Computed values

When SrOsO3 in Pnma is calculated with DFT (r2SCAN), the mean atomic volume is 12.3 Å^3/atom.
We ran DFT (r2SCAN) on MgAgAs-type TiPtGe and found that its mean atomic volume is 17.5 Å^3/atom.
We ran DFT (r2SCAN) on La₁₁Au₄Al₉ in Cmmm and found that its mean atomic volume is 26.6 Å^3/atom.
We ran DFT (r2SCAN) on TaSbO₄ in P1̄ and found that its mean atomic volume is 13.9 Å^3/atom. In the lab, TaSbO4 (Pnna) shows a volume of 13.37 Å³/atom (diffraction).
We ran r2SCAN+rVV10 on C18H14O3 in P-1 and found that its mean atomic volume is 8.8 Å^3/atom.
When RbH₂ICl₈ in P1̄ is calculated with r2SCAN+rVV10, the mean atomic volume is 27.5 Å^3/atom.
When ZrNb₅ in Cmmm is calculated with DFT (r2SCAN), the mean atomic volume is 18.7 Å^3/atom.
When HgZn₂NpO₆ in P1̄ is calculated with DFT (r2SCAN), the mean atomic volume is 14.6 Å^3/atom.